Calculated properties

According to DFT (PBE), SrSnSe2 (R-3m) has a hole conductivity effective mass (directional harmonic mean) of 0.332 m_0. At the HSE06@PBE level, SnSi5 (Imm2, No. 44) shows a theoretical band gap Eg of 0.82 eV. At the rigid-ion Morse (force field) level, BaCa2Sn3O9 (P4/mmm, No. 123) (remark: without LO-TO splitting) shows a top zone-centre optical mode of 797 cm-1. At the PET-OMat-S (machine-learned potential) level, Hf3W3Al2C4 (P3m1, No. 156) shows a C44 of 148.9 GPa. According to WC, tetragonal lanthanum dicarbide (+1.6% uniaxial strain along [001], other dimensions held) has a lowest ω_opt(Γ) (< 0 if imaginary) of 299.8 cm-1. At the AM05 level, HfZrO4 (Pc) (-1% uniaxial strain along [010]) shows a strain energy per atom of 1.133 meV atom⁻¹ and an axial stress under uniaxial loading (tensile positive) of -3.042 GPa. At the DFT-LDA level, SiC3O8 (C2, No. 5) shows a cell volume per atom of 8.3 Å3/atom. According to revPBE, Al3B5C (Amm2, No. 38) (on the lattice of Mg3B5C) has a density of states within about 0.2 eV of the Fermi energy of 0.178 states/eV per atom. At the optB88-vdW level, LiZnAuSn (F-43m) shows a density of states within about 0.2 eV of the Fermi energy of 0.247 states/eV per atom. According to SevenNet-l3i5 (machine-learned potential), SrHF (F-43m) has a cell volume per atom of 16.4 Å3/atom. According to PET-OMat-S (machine-learned potential), Pb3ZrNb2O9 (Cmmm, No. 65) (+1.6% biaxial strain in the (001) plane) has a cell volume per atom of 14.5 Å3/atom. According to DFT (PBE), Li4Rh2ZnPb (R3m, No. 160) (remark: doubtful: it includes the strain energy of another functional's geometry) has a formation enthalpy of -0.29 eV/atom. According to HSE06@PBE, h-boron nitride (+1.8% shear strain between [1-100] and [11-20]) has a theoretical Eg (direct) of 4.860 eV. In the lab, BN (hexagonal (layered), P63/mmc) shows a smallest direct gap of 6.42 eV (film, 300 K, photocurrent excitation spectroscopy). According to DFT (PBE), Au2AgGa (P-6m2, No. 187) has a cell volume per atom of 17.7 Å3/atom. At the DFT (PBEsol) level, CaCN2 (calcium cyanamide) (R-3m, No. 166) (+2.4% uniaxial strain along [11-20]) shows an electron effective mass of 0.62 m_0. At the PET-OMat-S+D3(BJ) (machine-learned potential) level, Al2O3 (aluminium oxide) (R-3, No. 148) (+1.6% biaxial strain in the (0001) plane) shows a cell volume per atom of 9.2 Å3/atom. As measured, unstrained Al2O3 (R-3c) has a volume of 8.50 Å³/atom (diffraction). At the WC level, α-titanium aluminum carbide 312 (+1.5% uniaxial strain along [0001]) shows a theoretical band gap Eg of 0.00 eV. As measured, unstrained Ti3AlC2 (MAX phase, P63/mmc) has a band gap of 0 eV (a metal, no gap). At the DFT (PBEsol) level, Y2InN3 (Immm, No. 71) shows a cell volume per atom of 13.8 Å3/atom. At the DFT (PBEsol) level, ZrTi3Si4 (Pmmm, No. 47) shows a formation enthalpy of -0.60 eV/atom. At the DFT (PBE) level, corundum-type In2O3 (R-3c) (-2% biaxial strain in the (0001) plane) shows a unit cell dimension a of 5.469 angstrom, a cell length c of 15.07 angstrom, a theoretical density of 7.084 g/cm3, an avg. NN distance rNN of 2.139 angstrom, a minimum first-shell distance around In of 2.139 angstrom and a d_max from In to its first coordination shell of 2.273 angstrom. In the lab, unstrained In2O3 (R-3c) shows a = 5.483, c = 14.493 Å (powder XRD). In the lab, unstrained In2O3 (rhombohedral, R-3c) shows a density of 7.31 g/cm³. According to DFT (r2SCAN), SiGe (R3m) has a hole conductivity effective mass (directional harmonic mean) of 0.145 m_0. According to PBE+D3, In4GaP3As2 (R3m) has a lowest ω_opt(Γ) (< 0 if imaginary) of 32.39 cm-1. According to DFT-LDA, Ag2PdAl (P3m1, No. 156) (at 2.5 GPa) (remark: doubtful) has an avg. Fermi velocity vF of 8.657 10⁵ m/s. According to PBE0@PBE, MgSnO2 (P4mm) (on the lattice of CdSnO2) has a theoretical band gap Eg of 2.99 eV.